Simulation summary

NbTiPb2O6 [P4/mmm, no. 123], +2% (001) biaxial strain by CHGNet 0.3.0 (machine-learned potential) (remark: without LO-TO splitting) -> maximum zone-center phonon frequency (no LO-TO splitting) 480 cm-1
NaO2Cl [Cmcm, no. 63] by PBEsol (remark: without LO-TO splitting) -> maximum zone-center phonon frequency (no LO-TO splitting) 817 cm-1
rutile germanium oxide [P42/mnm, no. 136] by HSE06 (remark: without LO-TO splitting) -> maximum zone-center phonon frequency (no LO-TO splitting) 866 cm-1; vs observed: highest zone-centre phonon = 870 cm⁻¹ (rutile, B2g Raman)
orthorhombic lanthanum scandium oxide, uniaxial [010] strain of +1.2% by PBEsol (remark: without LO-TO splitting) -> maximum zone-center phonon frequency (no LO-TO splitting) 657 cm-1
V4S3O3 [C2, no. 5] by PBEsol (remark: without LO-TO splitting) -> maximum zone-center phonon frequency (no LO-TO splitting) 559 cm-1
SnZnCu2Se3Te [Cm, no. 8] by PBEsol (remark: without LO-TO splitting) -> maximum zone-center phonon frequency (no LO-TO splitting) 216 cm-1
Nb2SrSe6 [C2/m, no. 12] by r2SCAN (remark: without LO-TO splitting) -> maximum zone-center phonon frequency (no LO-TO splitting) 301 cm-1
ordered Cs0.5K0.5Br0.5I0.5 [R3m, no. 160] by PBEsol (remark: without LO-TO splitting) -> maximum zone-center phonon frequency (no LO-TO splitting) 111 cm-1
wurtzite beryllia [P63mc, no. 186], uniaxial [1-100] strain of -1% by SG4 (remark: without LO-TO splitting) -> maximum zone-center phonon frequency (no LO-TO splitting) 875 cm-1; vs observed: unstrained BeO (bromellite, P63mc): highest zone-centre phonon = 1097 cm⁻¹ (Raman)
Au3SF2 [Immm, no. 71], uniaxial [100] strain of +2.4% by rVV10 (remark: without LO-TO splitting) -> maximum zone-center phonon frequency (no LO-TO splitting) 302 cm-1
Pt2Au3 [R-3m], +2% biaxial strain in the (0001) plane by MACE-MPA-0 (machine-learned potential) (remark: without LO-TO splitting) -> maximum zone-center phonon frequency (no LO-TO splitting) 143 cm-1
3R-tungsten disulphide [R3m, no. 160], uniaxial [1-100] strain of +1.2% by rev-vdW-DF2 (remark: without LO-TO splitting) -> maximum zone-center phonon frequency (no LO-TO splitting) 423 cm-1; vs observed: unstrained WS2 (P63/mmc): highest zone-centre phonon = 438.3 cm⁻¹ (powder, 300 K, infrared reflectance)
ZnSbS3 [C2/m, no. 12] by PET-MAD-S 1.6+D3(BJ) (machine-learned potential) (remark: without LO-TO splitting) -> maximum zone-center phonon frequency (no LO-TO splitting) 353 cm-1
SnLa4Se3 [I4/mmm, no. 139] by PBEsol (remark: without LO-TO splitting) -> maximum zone-center phonon frequency (no LO-TO splitting) 178 cm-1
AgZn2GaSe4 [I-42m], -1.2% uniaxial strain along [110] by HSE06 (remark: without LO-TO splitting) -> maximum zone-center phonon frequency (no LO-TO splitting) 252 cm-1
ordered CdCuSi0.5Ge0.5 [P-6m2, no. 187] by PBEsol (remark: without LO-TO splitting) -> maximum zone-center phonon frequency (no LO-TO splitting) 289 cm-1